Calculated properties

According to r2SCAN, Ti₂C (Fd-3m) has a volume of 13 Å^3/atom.
According to LDA, CrHfN₂ (P-6m2) has an avg. Fermi velocity v_F of 1.682 10⁵ m/s.
According to PBE+D3, NaSb (P4/mmm) has a wavenumber of the lowest-lying optical phonon at the Brillouin zone centre (negative if imaginary) of 113.3 cm-1.
At the PBE level, antiperovskite InSc₃C shows a volume of 19 Å^3/atom.
At the PBEsol level, PbGe₂Te₂Se (P1) shows a ΔE_f of -0.2 eV per atom.
According to GLLB-SC, SnZrS₃Se (P3m1) (+1.5% uniaxial strain along [1-100]) (remark: doubtful) has an electron effective mass of 0.49 mₑ.
According to r2SCAN, ZnS (P3m1) (-3.6% biaxial strain in the (0001) plane) has a volume of 19 Å^3/atom. When unstrained ZnS (8-layer polytype, P63mc) is measured, the volume is 19.71 Å³/atom (diffraction).
According to PBE0@PBE, zinc-blende BeO (+1.6% biaxial strain in the (111) plane) has a calculated bandgap energy of 9.2 eV. In experiments on unstrained BeO (P63mc), the band gap is 10.5 eV.
At the PBE level, Pb₂AsTaO₆ (Amm2) (remark: doubtful: it includes the strain energy of another functional's geometry) shows a ΔE_f of -1.7 eV per atom.
According to PET-MAD-S 1.6 (machine-learned potential), CsI (Fm-3m) (+1.5% biaxial strain in the (001) plane) (remark: without LO-TO splitting) has a highest-frequency Γ mode without LO–TO splitting of 64 cm-1. Experiment gives unstrained CsI (Pm-3m) a highest zone-centre phonon of 63.7 cm⁻¹ (give or take 1.7).
According to r2SCAN, MgPbSeTe (R3m) (remark: doubtful) has an electron effective mass of 0.23 mₑ.
At the LDA level, Al4SeS3 (P3m1) shows a directional harmonic mean hole mass ⟨1/m_h*⟩⁻¹ of 0.510 mₑ.
At the PET-OMat-S (machine-learned potential) level, SiGe (P3m1) shows a volume of 22 Å^3/atom.
At the PBEsol level, zinc-blende ZnO (-1.5% biaxial strain in the (110) plane) shows a wavenumber of the lowest-lying optical phonon at the Brillouin zone centre (negative if imaginary) of 390.1 cm-1.
According to AM05, Sn4S5Se3 (R3m) has a calculated bandgap energy of 0.6 eV. When SnS1.25Se0.75 (alloy, P-3m1) is measured, the optical gap is 1.71 eV (300 K, piezoreflectance).
At the PET-OMat-S (machine-learned potential) level, Ta₅Ti₃C₄ (P3m1) shows a volume of 14 Å^3/atom.
At the PBE level, Nb₅TaC₂N₄ (C2/m) (-0.8% biaxial strain in the (010) plane) shows a calculated bandgap energy of 0.0 eV.
According to RPBE, WNbS₄ (Cm) (on the lattice of NbWSe4) has a near-Fermi-level density of states (DOS, window half-width ≈ 0.2 eV) of 0.410 states/eV per atom.
According to RPBE, LaAu₃GeAl (P2/m) has a near-Fermi-level density of states (DOS, window half-width ≈ 0.2 eV) of 0.405 states/eV per atom.
According to PET-OMAD-S+D3(BJ) (machine-learned potential), TiZrCl₈ (P2) has a ΔE_f of -1.8 eV per atom.
According to LDA, ScHf₃N₄ (Pm-3m) (on the lattice of Hf3TiN4) has a calculated bandgap energy of 0.0 eV.
According to PBE, Ni₇Nd₂Si₄ (Pmn2₁) has a volume of 14 Å^3/atom.
According to revTPSS, AlScIn₂O₆ (P4/mmm) (on the lattice of La2ScAlO6) has a near-Fermi-level density of states (DOS, window half-width ≈ 0.2 eV) of 0.346 states/eV per atom.
At the PET-OMAD-S (machine-learned potential) level, GeSn2N4 (Pm) (at 2 GPa) shows a volume of 14 Å^3/atom.